Cl4IRb5 in P4/mmm, under 1.5 GPa pressure by MACE-MPA-0 (machine-learned potential) → V/N 35.3 Å^3/atom
strontium hafnium zirconium oxide Sr2HfZrO6 in P4/mmm by DFT (LDA) → V/N 13.6 Å^3/atom
CdZnTe2 in P3m1 by bond-order (force field) → V/N 30.7 Å^3/atom
rock-salt potassium iodide, under 2 GPa pressure by DFT-PBE → V/N 40.2 Å^3/atom [experiment: KI (Fm-3m) at ambient pressure: volume 43.78 Å³/atom (diffraction)]